SevenNet-0 (machine-learned potential) gives HgScF4 in R-3m (remark: without LO-TO splitting) a highest zone-center phonon of 467 cm⁻¹.

PET-OMat-S (machine-learned potential) predicts that ScNbO4 in P-4m2 (at 3 GPa) (remark: without LO-TO splitting) has a highest zone-center phonon of 643 cm⁻¹.

PET-OMat-S+D3(BJ) (machine-learned potential) gives ZrGeTe in P4/nmm (remark: without LO-TO splitting) a highest zone-center phonon of 242 cm⁻¹.

PBEsol gives ordered PbSe0.5Te0.5 in P4mm (+1% strain applied along the [001] axis) (remark: without LO-TO splitting) a highest zone-center phonon of 102 cm⁻¹.

PET-OMAD-S (machine-learned potential) predicts that YInAlN3 in C2/m (remark: without LO-TO splitting) has a highest zone-center phonon of 710 cm⁻¹.

MACE-MPA-0 (machine-learned potential) gives SrPbZrOsO6 in I-4 (remark: without LO-TO splitting) a highest zone-center phonon of 736 cm⁻¹.

PBE+D3(BJ) gives AlBNSb in R3m (remark: without LO-TO splitting) a highest zone-center phonon of 803 cm⁻¹.

r2SCAN gives rock-salt CaSe in Fm-3m (remark: without LO-TO splitting) a highest zone-center phonon of 180 cm⁻¹. Experiment gives it a highest zone-centre phonon of 168 cm⁻¹ (single crystal, infrared reflection).

MACE-MPA-0 (machine-learned potential) gives TiMn3O6 in R3 (remark: without LO-TO splitting) a highest zone-center phonon of 593 cm⁻¹.

PBE gives 2H-ZnS ((0001) biaxial strain, ε = +1.2%) (remark: without LO-TO splitting) a highest zone-center phonon of 318 cm⁻¹. In the lab, unstrained ZnS (F-43m) shows a highest zone-centre phonon of 277 cm⁻¹ (Raman scattering at room temperature).

rigid-ion Morse (force field) predicts that Ba2SrTi3O9 in P-3m1 (remark: without LO-TO splitting) has a highest zone-center phonon of 760 cm⁻¹.

SCAN predicts that 3C-SiC ((001) in-plane biaxial strain of -3%, no out-of-plane cell relaxation) (remark: without LO-TO splitting) has a highest zone-center phonon of 852 cm⁻¹. Experiment gives unstrained SiC (3C (zinc blende), F-43m) a highest zone-centre phonon of 797.5 cm⁻¹ (292 K, FTIR reflectance).